First-principles data

LDA predicts that Cu2PbO2 in C2/c, #15 (under +4.5% shear between [100] and [010]) has a computed smallest valence-to-conduction band gap at the same k-point of 0.721 eV. Experiment gives unstrained Cu2PbO2 (C2/c) a band gap of 1.7 eV (powder, optical measurement).
PBE+D3(BJ) predicts that Cd5HgZn2Se8 in P3m1, #156 (uniaxial [0001] strain of +1%) has a computed smallest valence-to-conduction band gap at the same k-point of 0.264 eV.
LDA gives Ba2LaTaO6 in R-3 a computed smallest valence-to-conduction band gap at the same k-point of 3.730 eV.
HSE06@PBE predicts that TlSe-type thallium indium disulfide in I4/mcm, #140 has a computed smallest valence-to-conduction band gap at the same k-point of 1.422 eV. As measured, TlInS2 (layered, C2/c) has a smallest direct gap of 2.58 eV (10 K, absorption and reflection spectroscopy).
GW (G0W0 from PBEsol) predicts that Al4TeSeS2 in P3m1, #156 (uniaxial [1-100] strain of +1.5%) has a computed smallest valence-to-conduction band gap at the same k-point of 1.939 eV.
HSE06 gives W2Mo2Se7Te in P3m1 a computed smallest valence-to-conduction band gap at the same k-point of 1.217 eV.
GLLB-SC gives Ge2Y2Te5 in P-3m1, #164 a computed smallest valence-to-conduction band gap at the same k-point of 1.533 eV.
HSE06 predicts that a 2D form of HfSnSe2S2 (uniaxially strained in-plane by +1.6%, normal to a shortest lattice vector, remaining dimensions unchanged) has a computed smallest valence-to-conduction band gap at the same k-point of 1.085 eV.